DFT results

formula	space group	system	theory	remark	calculated bandgap energy [eV]	experiment
Hf2OF5	Immm	-	hybrid DFT (HSE06)	-	0.0	-
monoclinic C$_4$MnNS$_5$	No. 15	-	rVV10	-	1.2	-
KV2S2O	P4/mmm	+0.8% biaxial strain in the (001) plane	HSE03	-	0.0	-
beta-MoB	-	ε = +1.6% along [010], all other strain components zero	hybrid DFT (HSE06)	-	0.0	unstrained MoB (β, Cmcm): band gap = 0 eV (metallic, no gap)
rhombohedral CdTlN$_3$O$_6$	No. 146	-	hybrid DFT (HSE06)	-	3.9	-
rhombohedral RuCoSi$_4$	No. 166	-	SCAN	-	0.0	-
orthorhombic K$_3$BrI$_2$	No. 44	-	DFT (PBEsol)	-	3.9	-
orthorhombic Ba$_3$ZrTi$_2$O$_9$	No. 38	P = 6 GPa	evGW0@r2SCAN	-	4.0	-
CsCl-type RhIn	Pm-3m	+1% biaxial strain in the (110) plane	GW (G₀W₀@PBE)	-	0.0	-
orthorhombic U$_3$O$_8$	No. 65	+1.5% equibiaxial strain in (010)	DFT (r2SCAN)	-	0.4	U3O8 (Amm2): band gap = 1.89 eV (film, UV-vis spectroscopy)
HfRh5	Cmmm	+1% biaxial strain in the (001) plane, other dimensions held	hybrid DFT (HSE06)	-	0.0	-
monoclinic Cs$_2$U$_2$O$_7$	No. 12	+0.75% equibiaxial strain in (001)	hybrid DFT (HSE06)	-	3.5	-
C14F8S2	P21/c	-	B3PW91	-	4.1	-
NbO2	Fm-3m	-	hybrid DFT (HSE06)	doubtful: a missing or small moment may come from starting with too little spin, or none	0.0	NbO2 (I41/a): band gap = 0.88 eV
hexagonal FeS	No. 187	P = 6 GPa	PBEsol+SOC	not the ground state	0.0	FeS (P-62c): band gap = 0.1 eV (p-type)
orthorhombic Ti$_2$MoN$_3$	No. 71	P = 3 GPa	DFT (r2SCAN)	-	0.0	-